At the PET-MAD-S 1.6 (machine-learned potential) level, WNbO₄ (space group Cmmm) (+1.5% isotropic strain within the (001) plane) shows a volume of 11.6 Å³/atom.
In the lab, unstrained LaCo5 (P6/mmm) shows a volume of 14.96 Å³/atom (diffraction). At the PBE level, CaCu5-type LaCo₅ (+1.5% isotropic strain within the (0001) plane) shows a volume of 14.7 Å³/atom.
At the SevenNet-l3i5 (machine-learned potential) level, RuNi₂Cd (space group Fm3̄m) shows a volume of 13.8 Å³/atom.
According to rVV10, LaNi₂Ge₂ (space group I4/mmm) has a volume of 18.2 Å³/atom.